Computed values

Al2Cu3O12Os2Sr (Pn-3) | r²SCAN+U | largest atomic magnetic moment: 1.29 Bohr magnetons | μ_0M_s: 0.18 T | FM stabilisation energy against the most favourable competing order: -164.3 meV per magnetic atom
AsCrCuO5 (C2/c) | r2SCAN | largest atomic magnetic moment: 2.40 Bohr magnetons | μ_0M_s: 0.26 T | FM stabilisation energy against the most favourable competing order: -35.8 meV per magnetic atom
O24Re3Sr8Ti5 (P4/m) | r²SCAN+U | largest atomic magnetic moment: 1.20 Bohr magnetons | μ_0M_s: 0.00 T | FM stabilisation energy against the most favourable competing order: -127 meV per magnetic atom
InNbO3 (P-1) | r2SCAN (remark: the magnetic order is undecided) | largest atomic magnetic moment: 0.33 Bohr magnetons | μ_0M_s: 0.04 T | magnitude of the spin polarization at the Fermi level: 45 % | FM stabilisation energy against the most favourable competing order: 1 meV per magnetic atom
MnNi2O4 (Imma) | r²SCAN+U | largest atomic magnetic moment: 2.96 Bohr magnetons | μ_0M_s: 1.20 T | magnitude of the spin polarization at the Fermi level: 100 % | FM stabilisation energy against the most favourable competing order: 4 meV per magnetic atom
Co3RhSi2 (P21/m) | r2SCAN | largest atomic magnetic moment: 1.51 Bohr magnetons | μ_0M_s: 0.55 T | magnitude of the spin polarization at the Fermi level: 57 % | FM stabilisation energy against the most favourable competing order: 10 meV per magnetic atom
Cr6Ga4Pd (P4/mmm) | PBEsol | largest atomic magnetic moment: 0.91 Bohr magnetons | μ_0M_s: 0.01 T | magnitude of the spin polarization at the Fermi level: 5 %
Ca2CuFeO3S (P4/nmm) | r2SCAN | largest atomic magnetic moment: 3.59 Bohr magnetons | μ_0M_s: 0.00 T | FM stabilisation energy against the most favourable competing order: -283 meV per magnetic atom [observed: Ca2CuFeO3S (P-42m): ordered moment = 3.78 μB (for Fe, 8 K, neutron powder diffraction)]
Co3GaGe3 (P-1) | r2SCAN (remark: the magnetic order is undecided) | largest atomic magnetic moment: 0.47 Bohr magnetons | μ_0M_s: 0.00 T | magnitude of the spin polarization at the Fermi level: 0.00 % | FM stabilisation energy against the most favourable competing order: -2 meV per magnetic atom
Co8Si (I4/mmm) | r2SCAN | largest atomic magnetic moment: 1.86 Bohr magnetons | μ_0M_s: 1.66 T | magnitude of the spin polarization at the Fermi level: 53 % | FM stabilisation energy against the most favourable competing order: 131 meV per magnetic atom
C3Cr5Mg2 (R-3m) | r2SCAN (remark: the magnetic order is undecided) | largest atomic magnetic moment: 2.06 Bohr magnetons | μ_0M_s: 0.00 T | magnitude of the spin polarization at the Fermi level: 0.00 %
I4MnV (Fdd2) | r²SCAN+U+rVV10 | largest atomic magnetic moment: 4.60 Bohr magnetons | μ_0M_s: 0.00 T | FM stabilisation energy against the most favourable competing order: -6 meV per magnetic atom
MnO7RuS (P-1) | r²SCAN+U+rVV10 | largest atomic magnetic moment: 3.27 Bohr magnetons | magnitude of the spin polarization at the Fermi level: 9 %
AlRuTiV (F-43m) | r2SCAN | largest atomic magnetic moment: 2.01 Bohr magnetons | μ_0M_s: 0.52 T | magnitude of the spin polarization at the Fermi level: 23 % | FM stabilisation energy against the most favourable competing order: 65.8 meV per magnetic atom
BiLaMn (P21/m) | r²SCAN+rVV10 | largest atomic magnetic moment: 4.05 Bohr magnetons | μ_0M_s: 0.00 T | magnitude of the spin polarization at the Fermi level: 0.00 % | FM stabilisation energy against the most favourable competing order: -20.5 meV per magnetic atom
In2Ni2O5 (P-1) | r²SCAN+U (remark: the magnetic order is undecided) | largest atomic magnetic moment: 1.71 Bohr magnetons | μ_0M_s: 0.11 T | FM stabilisation energy against the most favourable competing order: -27 meV per magnetic atom